DFT results

compound; symmetry; case; method; remark; result; observed
ordered W₀.₅Mo₀.₅Te₂; P-6m2; -; rev-vdW-DF2; -; "lattice constant a 3.534 Å; lattice constant c 14.11 Å"; -
wurtzite CdTe(10-10) surface; -; 11.9 Å thick layer; DFT-LDA; -; electron affinity 4.27 eV; CdTe (cubic, F-43m): electron affinity 4.4 eV
ordered In₀.₂₅Ga₀.₂₅Al₀.₅P(11-20) surface; R3m; 5.9 Å thick layer; HSE06+D3(BJ); -; calculated smallest direct gap 1.216 eV; -
MgO; Fm-3m; -; WC; -; "calculated widest gap near the Fermi level 4.995 eV; calculated gap between filled and empty levels 4.995 eV"; band gap 7.83 eV
GaAl₅P₅As; Cm; -; DFT-LDA; doubtful: it includes the strain energy of another functional's geometry; formation energy -0.57 eV per atom; -
Al₄In₇GaN₁₂; P3m1; neutral Ga antisite on the In site (GaIn) (site 1 of 3), 24-atom host supercell, chemical potentials taken from the elemental phases; DFT-LDA; doubtful: it includes the strain energy of another functional's geometry; formation energy -1.04 eV; -
ordered GeS₀.₅Te₀.₅(11-20) surface; R3m; 10.0 Å thick layer; DFT (PBEsol); -; surface energy 0.34 J/m²; -
AgAl₅(100) surface; C2/m; 21.2 Å thick layer; DFT (PBEsol); -; work function 4.08 eV; -
HfNbCN; P4/mmm; under +1.5% of biaxial strain in the (001) plane (on the ordered crystal's own axes); DFT (PBEsol); -; density of states within about 0.4 eV of the Fermi level 0.355 states/eV per atom; -
ordered Hf₀.₅Ti₀.₅Si(110) surface; P2₁/m; 15.1 Å thick layer; r2SCAN meta-GGA; -; density of states within about 0.2 eV of the Fermi level 0.521 states/eV per atom; -
ordered InP₀.₅As₀.₅(11-20) surface; R3m; 6.4 Å thick layer; DFT (PBE); -; ionization potential 5.06 eV; -
cubic InN(110) surface; -; 14.1 Å thick layer; r2SCAN meta-GGA; -; "mean distance to the nearest neighbour 2.136 Å; distance between the film's outermost nuclei 12.47 Å; shortest distance between two atoms 2.064 Å"; -
NaSbO₂(001) surface; C2/c; 8.7 Å thick layer; DFT (PBEsol); -; electron affinity 2.92 eV; -
PtHgSn; F-43m; Ni substituting for Pt, 1 in 8; SevenNet-0 (machine-learned potential); -; substitution energy 0.75 eV; -
Ca₂AgZn; Amm2; -; DFT (PBEsol); without LO-TO splitting; highest zone-center phonon frequency 178 cm⁻¹; -
cubic perovskite CsMnF₃; -; -; DFT (PBEsol); -; largest spin moment on one atom 4.152 μB; ordered moment 4.77 μB (for Mn, 10 K, neutron powder diffraction)
PbSnO2; Pmma; sheet, 1 layer; HSE06@PBE; -; ionization potential 5.29 eV; -
TaW; -; (100)-oriented film, around 11 angstroms thick, outermost tungsten swapped out for ruthenium; DFT (PBEsol); -; work function 4.06 eV; -
D019 WIr₃; -; -; r2SCAN meta-GGA; -; density of states within about 0.4 eV of the Fermi level 0.544 states/eV per atom; -
ordered Cd₀.₅Zn₀.₅Se(11-20) surface; R3m; 4.1 Å thick layer; HSE06@PBE; -; electron affinity 3.29 eV; -
ordered Mg₀.₅Zn₀.₅O(010) surface; Cmmm; 7.9 Å thick layer; PET-OMat-S (machine-learned potential); -; surface energy 2.93 J/m²; -
hexagonal WN(11-20) surface; P-6m2; 8.5 Å thick layer; PET-OMat-S (machine-learned potential); -; surface energy 1.73 J/m²; -
awaruite (Ni₃Fe); -; (111) facet, 6.1 Å thick layer; DFT (PBE); -; work function 5.00 eV; -
Ag₂Na₂OTe(100) surface; Cmm2; 12.2 Å thick layer; DFT (PBE); -; surface energy 0.21 J/m²; -
cubic Li₂S(110) surface; -; 8.1 Å thick layer; PET-OMAD-S (machine-learned potential); -; surface energy 0.57 J/m²; -
SnGe₂Se₂Te(11-20) surface; P3m1; 4.1 Å thick layer; DFT (PBE); -; calculated band gap 1.02 eV; -
WSiC₂(11-20) surface; P6₃mc; 7.7 Å thick layer; DFT (PBE); doubtful: it includes the strain energy of another functional's geometry; surface energy 1.93 J/m²; -
thortveitite-type Cd2As2O7; C2/m; (110) surface, 5.6 Å film; DFT (PBE); -; electron affinity 5.50 eV; -
ordered InAl₀.₅Ga₀.₅O₃; R3; -; DFT (PBE); -; "density 6.227 g/cm³; mean distance to the nearest neighbour 1.996 Å; mean distance from Al to its 6 nearest neighbours 1.966 Å; mean distance from Ga to its 6 nearest neighbours 2.062 Å"; -
GeHfN₂O; Cm; -; DFT (PBE); -; volume 15.9 Å³ per atom; -
K6Si2O7; P21/c; neutral K vacancy (site 1 of 3), 30-atom cell; WC; -; "net spin moment of the cell 1 μB; largest spin moment on one atom 0.113 μB"; -
Na₂Zn₃Te₄; P-43m; -; DFT (PBEsol); -; calculated band gap 0.92 eV; -